Simulation summary

Experiment gives BaBr2 (Pnma) a formation enthalpy of -180.4 kcal/mol (298 K).
Task: estimate the RPA result for orthorhombic BaBr2 (Pnma) (on the r2SCAN+rVV10 structure).
Answer: formation energy from the elements -2.57 eV/atom

Experiment gives NaClO3 (P213) a = 6.58 Å (G0_1 (NaClO3 type), diffraction).
Q: What does HSEsol give for cubic NaClO₃?
A: The a-axis length is 6.520 Å.

Q: What does r2SCAN+rVV10 give for LuNi (Pnma, no. 62)?
A: The a-axis length is 6.871 Å, the b is 4.001 Å and the cell parameter along the c axis is 5.282 Å.

Q: What does rev-vdW-DF2 give for Sm₄GaSbS₉ (Aea2, no. 41)?
A: The formation energy from the elements is -1.66 eV/atom.

Task: estimate the MS2 result for filled skutterudite CeFe₄P₁₂.
Answer: mean atomic volume 13.7 Å^3/atom

In experiments on Be2(BO3)(OH) (Pbca), the refractive index is 1.59 (hambergite, at 589 nm, mean refractive index) and the size of the birefringence is 0.072 (hambergite, single crystal, at 589 nm).
Task: estimate the PBEsol result for Be2(BO3)(OH) (Pbca) (remark: of the electrons alone, at long wavelengths).
Answer: refractive index 1.64 and birefringence Δn 0.0839

Task: estimate the HISS result for monoclinic TlGaSe₂ (r2SCAN+rVV10 optimized structure).
Answer: calculated smallest direct gap 2.08 eV

As measured, EuTe (Fm-3m) has a zone-centre TO phonon of 111.7 cm⁻¹ (2 K, IR measurements).
Task: estimate the rVV10 result for rock-salt EuTe (Fm-3m).
Answer: zone-center TO phonon frequency 114 cm⁻¹

Experiment gives Ni2TaAl (Fm-3m) a = 5.96 Å.
Q: What does rVV10 give for Ni2TaAl (Fm-3m)?
A: The a-axis length is 6.013 Å.

As measured, Pb (Fm-3m) has a Debye temperature of 105 K (compiled low-temperature limit).
Q: What does HSE06 give for Pb (Fm3̄m, no. 225)?
A: The θ_Debye is 115 K.

Measurements on Nb3Pb (Pm-3n) find a = 5.27 Å (Cr3Si type).
Q: What does PBEsol give for A15 Nb₃Pb (Pm3̄n, no. 223)?
A: The a-axis length is 5.307 Å.

Task: estimate the HSEsol result for scheelite-type PbMoO₄.
Answer: highest Γ phonon frequency (with NAC) 931 cm⁻¹